- In2Al2AsP3 in P3m1: GFN1-xTB (tight binding) (remark: without LO-TO splitting) highest-frequency Γ mode without LO–TO splitting 392 cm-1
- Heusler ZrCu2In, at 8 GPa: PET-OMAD-S (machine-learned potential) (remark: without LO-TO splitting) highest-frequency Γ mode without LO–TO splitting 215 cm-1
- cubic KTaO3, started as Pm-3m: PBEsol (remark: without LO-TO splitting) highest-frequency Γ mode without LO–TO splitting 528 cm-1 [experiment: highest zone-centre phonon = 543 cm⁻¹ (powder, 300 K, infrared reflectivity)]
- GaAl3AsSb3 in P3m1, trigonal, +2.4% uniaxial strain along [0001]: PET-OMAD-S (machine-learned potential) (remark: without LO-TO splitting) highest-frequency Γ mode without LO–TO splitting 330 cm-1
- CsLiS in P63/mmc, hexagonal: PBEsol (remark: without LO-TO splitting) highest-frequency Γ mode without LO–TO splitting 359 cm-1
- CClN in Pmmn, at 3 GPa: rVV10 (remark: without LO-TO splitting) highest-frequency Γ mode without LO–TO splitting 2228 cm-1 [experiment: CClN (Pmmn) at ambient pressure: highest zone-centre phonon = 2210 cm⁻¹ (polycrystal, 78 K, Raman)]
- YAu2Si2 in I4/mmm, tetragonal, on the lattice of YFe2Si2: PBEsol (remark: without LO-TO splitting) highest-frequency Γ mode without LO–TO splitting 722 cm-1
- Au3Cu5 in Cmmm, orthorhombic, +1.2% biaxial strain in the (001) plane: r2SCAN (remark: without LO-TO splitting) highest-frequency Γ mode without LO–TO splitting 201 cm-1
- NaLaHfO4 in P4/nmm, tetragonal: PBEsol (remark: without LO-TO splitting) highest-frequency Γ mode without LO–TO splitting 769 cm-1
- ScNi2Ga2 in I4/mmm: PBEsol (remark: without LO-TO splitting) highest-frequency Γ mode without LO–TO splitting 278 cm-1
- MoSi2-type Ti2Pd in I4/mmm: MACE-MPA-0 (machine-learned potential) (remark: without LO-TO splitting) highest-frequency Γ mode without LO–TO splitting 322 cm-1
- orthorhombic BaSi2 in Pnma, orthorhombic, -2% uniaxial strain along [010]: PBEsol (remark: without LO-TO splitting) highest-frequency Γ mode without LO–TO splitting 487 cm-1 [experiment: BaSi2 (orthorhombic, Pnma): highest zone-centre phonon = 486 cm⁻¹ (film, Raman microscopy)]
- Mg6TiO8 in Fm-3m: PBEsol (remark: without LO-TO splitting) highest-frequency Γ mode without LO–TO splitting 650 cm-1
- zinc-blende CdS in F-43m, +0.5% biaxial strain in the (110) plane: PBEsol (remark: without LO-TO splitting) highest-frequency Γ mode without LO–TO splitting 233 cm-1 [experiment: CdS (F-43m): highest zone-centre phonon = 246 cm⁻¹ (film, 4.1 nm, 100 K, in situ resonant Raman)]
- ZnN6 in C2: PBEsol (remark: without LO-TO splitting) highest-frequency Γ mode without LO–TO splitting 2220 cm-1
- TiMoSiC3 in P3m1, trigonal: PET-OMat-S (machine-learned potential) (remark: without LO-TO splitting) highest-frequency Γ mode without LO–TO splitting 766 cm-1
- GaAlSSe2 in Cc, monoclinic, -4.5% biaxial strain in the (001) plane: HSE06 (remark: without LO-TO splitting) highest-frequency Γ mode without LO–TO splitting 502 cm-1
- Cu2ZnGeTe4 in I-4, tetragonal, -0.5% biaxial strain in the (001) plane: MACE-MPA-0 (machine-learned potential) (remark: without LO-TO splitting) highest-frequency Γ mode without LO–TO splitting 189 cm-1
- MgScTiCSn in Pmmm, orthorhombic, +1.5% uniaxial strain along [010]: MACE-MPA-0 (machine-learned potential) (remark: without LO-TO splitting) highest-frequency Γ mode without LO–TO splitting 421 cm-1
- YNbO4 in P2/c, monoclinic, -1.2% uniaxial strain along [100]: r2SCAN (remark: without LO-TO splitting) highest-frequency Γ mode without LO–TO splitting 810 cm-1 [experiment: unstrained YNbO4 (M fergusonite (monoclinic), C2/c): highest zone-centre phonon = 832 cm⁻¹ (Raman-active modes only, Raman spectroscopy)]
- Ti2Al in P63/mmc, hexagonal: PET-OMat-S (machine-learned potential) (remark: without LO-TO splitting) highest-frequency Γ mode without LO–TO splitting 346 cm-1
- InHCl in I4/mmm, tetragonal, at 2 GPa: PBEsol (remark: doubtful: two programs disagree under PBEsol; without LO-TO splitting) highest-frequency Γ mode without LO–TO splitting 4043 cm-1
- TiCu3In2 in P4/mmm: MACE-MPA-0 (machine-learned potential) (remark: without LO-TO splitting) highest-frequency Γ mode without LO–TO splitting 185 cm-1
- HgAlSI in P3m1, trigonal: vdW-DF3-opt2 (remark: without LO-TO splitting) highest-frequency Γ mode without LO–TO splitting 437 cm-1
- Ir2PdGa3 in P4/mmm, tetragonal: MACE-MPA-0 (machine-learned potential) (remark: without LO-TO splitting) highest-frequency Γ mode without LO–TO splitting 207 cm-1
- In4GaP4As in Imm2, orthorhombic: HSE06 (remark: without LO-TO splitting) highest-frequency Γ mode without LO–TO splitting 349 cm-1
- Pb2Sn2Se2STe in Cm, monoclinic, +2% biaxial strain in the (001) plane: r2SCAN (remark: doubtful: the cells may differ in a second way, such as a distortion that only some of them made, so their differences needn't come from the stated change; without LO-TO splitting) highest-frequency Γ mode without LO–TO splitting 172 cm-1
- CaPtPb2O6 in Cmmm, +1.5% uniaxial strain along [100]: r2SCAN (remark: without LO-TO splitting) highest-frequency Γ mode without LO–TO splitting 609 cm-1
- Zn7Se4S2Te in Cm, monoclinic, +1.8% shear strain between [001] and [010]: PBEsol (remark: without LO-TO splitting) highest-frequency Γ mode without LO–TO splitting 321 cm-1
- CsNaHgS2 in I-4m2, tetragonal: r2SCAN (remark: without LO-TO splitting) highest-frequency Γ mode without LO–TO splitting 276 cm-1
- Mg2HfIn in P4/mmm: PET-OMat-S (machine-learned potential) (remark: without LO-TO splitting) highest-frequency Γ mode without LO–TO splitting 269 cm-1
- GaAsS4 in I-4: r2SCAN (remark: without LO-TO splitting) highest-frequency Γ mode without LO–TO splitting 408 cm-1